First-principles data

LaNbO4 [F-43m] by DFT-r2SCAN -> mean atomic volume 35.8 Å³/atom; vs measured: LaNbO4 (C2/c): volume 13.95 Å³/atom (diffraction)
cubic strontium fluoride [Fm3̄m] by DFT-PBEsol -> mean atomic volume 15.9 Å³/atom; vs measured: volume 16.26 Å³/atom (diffraction)
YSc2InN4 [P4mm], +2.25% biaxial strain in the (001) plane by DFT-r2SCAN -> mean atomic volume 13.0 Å³/atom
Bi₂STe [R3m] by PET-OMat-S (machine-learned potential) -> mean atomic volume 29.1 Å³/atom
Sr2SeBr2 [C2/m] by r²SCAN+D3(BJ) -> mean atomic volume 34.1 Å³/atom
Al₂GaP₃ [P3m1] by rSCAN -> mean atomic volume 20.5 Å³/atom
TiW₃ [P4/mmm] by DFT (LDA) -> mean atomic volume 15.2 Å³/atom
silver hexafluorotantalate (AgTaF₆) [P4₂/mcm] by DFT-r2SCAN -> mean atomic volume 14.7 Å³/atom; vs measured: volume 14.98 Å³/atom (diffraction)
TaPSe [Immm] by DFT-PBEsol -> mean atomic volume 17.0 Å³/atom
scandium niobate (ScNbO₄) [I4₁/a] by DFT-r2SCAN -> mean atomic volume 11.0 Å³/atom
HfLi₂ [P6/mmm] by DFT (LDA) -> mean atomic volume 17.3 Å³/atom
CuMo₂Ni [Pmm2] by OFR2 -> mean atomic volume 13.1 Å³/atom
HgSb2 [I4122] by DFT-HSE06 -> mean atomic volume 32.3 Å³/atom
GaO₂Rb [I4̄2d] by DFT-HSE06 -> mean atomic volume 16.4 Å³/atom
FeGeN₂ [P6₃/mmc] by PET-OMat-S (machine-learned potential) -> mean atomic volume 10.4 Å³/atom
AlBGaInP₄ [Pm] by vdW-DF2 -> mean atomic volume 21.3 Å³/atom